Na5LuMo4O16 (I41/a): calculated and measured properties

Volume: calculated: DFT-r2SCAN 13.89 Å³/atom | experiment: 14.04 Å³/atom (diffraction)